We ran PET-OMat-S+D3(BJ) (machine-learned potential) on bromine trifluoride (BrF₃) (Cmc2₁, no. 36) (ε_[001] = +2%, uniaxial) (remark: doubtful: it relaxed to a cell whose proportions differ from the given one's by over 8%) and found that its volume is 16.7 Å3/atom. In experiments on unstrained BrF3 (Cmc21), the volume is 16.07 Å³/atom (diffraction).

When face-centered cubic cobalt is calculated with r²SCAN, the volume is 10.9 Å3/atom. When it is measured, the volume is 11.13 Å³/atom (diffraction).

We ran GGA-PBE on rhodium dioxide (RhO₂) (I4₁/amd, no. 141) and found that its volume is 12.3 Å3/atom.

We ran MACE-MPA-0 (machine-learned potential) on ordered CdS₀.₅Se₀.₅ (P3m1, no. 156) (under biaxial strain of +3% in the (112̄0) plane) and found that its volume is 29.1 Å3/atom.

When InTe₂ (P3̄m1, no. 164) (under biaxial strain of -2% in the (001) plane) is calculated with PW91, the volume is 30.9 Å3/atom.

When ilmenite-type zinc metatitanate is calculated with LDA, the volume is 9.9 Å3/atom.

When scandium aluminate (ScAlO₃) (Cm, no. 8) (ε_[001] = -2.4%, uniaxial) is calculated with rigid-ion Morse (force field), the volume is 11.1 Å3/atom. Experiment gives unstrained ScAlO3 (Pnma) a volume of 9.30 Å³/atom (293 K, diffraction).

We ran GGA-PBEsol on Mo₃Cr₃Sn₂ (R32, no. 155) and found that its volume is 14.8 Å3/atom.